Calculated properties

Crystal & Symmetry & Case & Method & Volume [Å³ per atom] & experiment \\
\hline
In$_{2}$S$_{3}$ & Cc & uniaxially strained by -4.5% along [010] & PBEsol & 25 & unstrained In2S3 (R-3c): volume 21.83 Å³/atom (diffraction) \\
Nb3BC3 & Imm2 & - & r2SCAN & 11 & - \\
In3Al3P4As2 & P3m1 & +2% biaxial strain in the (0001) plane & HSE06 & 25 & - \\
Ag8CuIn3 & P3m1 & - & PBEsol & 18 & - \\
Ti$_{4}$Ir$_{2}$Co & R$\bar{3}$m & - & r2SCAN & 16 & - \\
Sn$_{2}$Sb$_{3}$O$_{10}$ & C2/m & - & PBEsol & 13 & - \\
RuIrNi3Al5 & Cm & - & SevenNet-0 (machine-learned potential) & 14 & - \\
Ba3SiO5 & I4/mcm & - & r2SCAN & 17 & volume 16.62 Å³/atom (diffraction) \\
ZrGe$_{2}$ & P4/nmm & - & r2SCAN & 19 & ZrGe2 (Cmcm): volume 17.78 Å³/atom (diffraction) \\
LiSr$_{2}$CuO$_{4}$ & P4/mmm & - & r2SCAN & 13 & - \\
NaIn$_{2}$Br$_{3}$ & Immm & Immm site ordering & HSE06 & 34 & - \\
Ga2Al4As3Bi3 & P3m1 & - & PBEsol & 27 & - \\
Zr2NiS4 & Cm & -1.5% uniaxial strain along [010] & PBEsol & 18 & - \\
TbPt2Si2 & I4/mmm & - & PBEsol & 17 & - \\
Sc$_{4}$CuZnGa$_{2}$ & R$\bar{3}$m & - & PET-OMat-S (machine-learned potential) & 18 & - \\
TmCuGe & P6$_{3}$mc & uniaxially strained by -2.4% along [11$\bar{2}$0] & PBEsol & 18 & - \\
Ta$_{4}$MoS$_{10}$ & R3m & - & r2SCAN+rVV10 & 19 & - \\
Pb$_{2}$Y$_{2}$ZnW$_{2}$O$_{12}$ & R$\bar{3}$ & +0.5% (0001) biaxial strain & r2SCAN & 13 & - \\
Au$_{2}$In$_{4}$Sn & I4mm & - & PBEsol & 23 & - \\
NpSi$_{3}$ & P4/mmm & - & PBEsol & 15 & - \\
Ni3InSnS2 & R-3m & -0.75% biaxial strain in the (0001) plane & r2SCAN & 16 & - \\
Ti$_{8}$Mn$_{3}$Ag & P4/mmm & - & PET-OMat-S (machine-learned potential) & 15 & - \\
SrPdFeAs2 & F222 & - & PBEsol & 19 & - \\
CsAlSe2O8 & P-3m1 & at 8 GPa & r2SCAN & 14 & - \\